Calculated properties

crystal & space group & case & method & remark & volume [A^3/atom] & experimental value \\
\hline
Al1 Bi2 Fe1 O6 & R3 & - & PET-OMat-S (machine-learned potential) & - & 12 & - \\
ordered Hf$_{0.25}$Ti$_{0.75}$O$_2$ & P2/m & - & GFN1-xTB (tight binding) & - & 10 & - \\
Ge1 O6 Si2 & C222 & - & PBEsol & - & 15 & - \\
C2 Ti1 V1 & P4/mmm & - & PBEsol & - & 9 & - \\
B2 ruthenium monoaluminide & - & -1.5% biaxial strain in the (001) plane & r2SCAN & - & 13 & unstrained RuAl (Pm-3m): volume = 13.39 Å³/atom (diffraction) \\
4H-gold & P6$_3$/mmc & - & RPBE & - & 19 & Au (Fm-3m): volume = 16.96 Å³/atom (diffraction) \\
O6 Pb1 Ru1 Sr2 & P4/mmm & - & SevenNet-l3i5 (machine-learned potential) & - & 14 & - \\
Mg3Co5O8 & P3m1 & - & MACE-MPA-0 (machine-learned potential) & not the ground state & 12 & - \\